DFT results

We ran BLYP on the (100) surface of KMnCl3 [P4/mbm] (3.4 Å film) (remark: not the ground state) and found that its ionization energy is 4.49 eV.
We ran TASK on a freestanding sheet of PtS2 and found that its ionization energy is 6.66 eV.
We ran PBEsol on monoclinic Ba2BiSbO6(010) (6.0 Å thick film) and found that its ionization energy is 5.24 eV.
When SrCoGe2O6(001) [C2/c, #15] (7.9 Å thick film) is calculated with r2SCAN, the ionization energy is 4.98 eV.
We ran HSE06 on RbMgCrF6(11-20) [P312, #149] (10.5 Å thick film) and found that its ionization energy is 8.23 eV.
We ran HSEsol on a freestanding sheet of HgTeSe2 [C2/m, #12] (2L) and found that its ionization energy is 5.34 eV.
When In3NP2(110) [Cmc21, #36] (11.5 Å thick film) is calculated with vdW-DF-C09, the ionization energy is 5.20 eV.
When Li2Ba2ZrS5(010) [C2/m, #12] (8.0 Å thick film) is calculated with r2SCAN+rVV10, the ionization energy is 4.96 eV.
When the (110) surface of K2YO6I [Fm-3m] (11.6 Å film) is calculated with r2SCAN, the ionization energy is 5.75 eV.
When RbFeO6I(11-20) [P312, #149] (10.1 Å thick film) is calculated with PBEsol, the ionization energy is 6.35 eV.
We ran HSE06 on KNaRu2O6(001) [C2/c, #15] (13.7 Å thick film) (remark: not the ground state; doubtful: the cells may be in different spin or electronic states, so their differences needn't come from the stated change) and found that its ionization energy is 6.06 eV.
When SrCaSi(110) [F-43m, #216] (5.2 Å thick film) is calculated with MS-PBEl, the ionization energy is 2.72 eV.
We ran PBEsol on B-Ta2O5(001) (13.4 Å thick film) and found that its ionization energy is 8.45 eV.
When a sheet of In2Ga4Te3S3 [Cm] (1 layer) is calculated with vdW-DF-cx (remark: doubtful), the ionization energy is 5.43 eV.
We ran r2SCAN on the (100) surface of InAl2Sb3 [C2] (13.3 Å film) and found that its ionization energy is 4.95 eV.
When CdSe(001) [P42/mnm, #136] (8.6 Å thick film) is calculated with PBEsol, the ionization energy is 5.80 eV. As measured, CdSe (P63mc) has an ionisation energy of 6.62 eV (photoemission).
When CaY2Se4(110) [Imma, #74] (14.5 Å thick film) is calculated with r2SCAN, the ionization energy is 5.44 eV.
When Ga2AlSb3(10-10) [P63mc, #186] (3.7 Å thick film) is calculated with TM, the ionization energy is 5.08 eV.
We ran HSE06 on YCuO3(100) [Pnma, #62] (12.4 Å thick film) and found that its ionization energy is 6.78 eV.
We ran HSE06 on Ga3Al2PSb4(11-20) [R3m, #160] (4.2 Å thick film) and found that its ionization energy is 5.53 eV.
We ran GAM on the (110) surface of HfTiSe4 [Imma] (12.9 Å film) and found that its ionization energy is 5.23 eV.
When SnGeSeTe(11-20) [R3m, #160] (4.2 Å thick film) is calculated with WC, the ionization energy is 4.77 eV.
When a freestanding sheet of HfZrS2Se2 [Cm, #8] (1L) is calculated with rev-vdW-DF2, the ionization energy is 6.12 eV.
We ran r2SCAN on In2Al2N3P(11-20) [P3m1, #156] (5.1 Å thick film) and found that its ionization energy is 5.22 eV.